Calculations on orthorhombic Ga2 S4 Sr1 in Fddd with PBE0 (remark: of the electrons alone, at long wavelengths) yield a refractive index of 2.15 and a birefringence of 0.204.

With r2SCANh, we obtain for orthorhombic Ba1 O9 Ti4 in Pmmn a theoretical least direct gap of 4.41 eV.

With r2SCAN0, we obtain for LuMnO3 in P63cm a magnetic moment of 0.27 μB per atom.

With revPBE+D3, we obtain for monoclinic Bi1 O8 Se2 V1 in P2$_{1}$/c a volume of 13.9 Å³ per atom. In experiments on it, the volume is 13.71 Å³/atom (293 K, diffraction).